Calculated properties

Crystal, Space group, Case, Functional, Remark, Result, measured
BaAl2S2Se2, Cccm, -, HSE06 hybrid DFT, -, calculated VBM–CBM gap 4.3 eV, -
monoclinic AlPO4, P2_1, -1.2% biaxial strain in the (001) plane, PET-OMat-S (machine-learned potential), -, average volume per atom 16 Å³/atom, "unstrained AlPO4 (P3221): volume 12.88 Å³/atom (298 K, diffraction)"
Li2PtO3, C2/m, +0.75% uniaxial strain along [100], HSE06 hybrid DFT, -, calculated lowest direct bandgap 3.810 eV, unstrained Li2PtO3 (C2/m): band gap 2.3 eV (UV-visible reflectance)
tetragonal HfMgAl2, P4/mmm, -, DFT (PBEsol), without LO-TO splitting, highest-frequency Γ mode without LO–TO splitting 318 1/cm, -
Pd10ZnIn, C2/m, -, HSE06 hybrid DFT, -, formation energy per atom -0.4 eV atom⁻¹, -
tetragonal Ca2RhNiGe2, P-4m2, -, DFT (PBEsol), without LO-TO splitting, highest-frequency Γ mode without LO–TO splitting 245 1/cm, -
rhombohedral Ba3MgC4N8, R-3m, -, DFT (PBEsol), -, elastic tensor component C33 109.8 GPa; elastic tensor component C44 0.60 GPa; highest phonon frequency at q = 0 for the cell used in the calculation 2095 1/cm; Poisson's ratio (Hill) 0.434, -
orthorhombic SnO, Pmn2_1, +1% biaxial strain in the (001) plane, r2SCAN+rVV10, -, strain component in the direction normal to (001) -1.516 %, -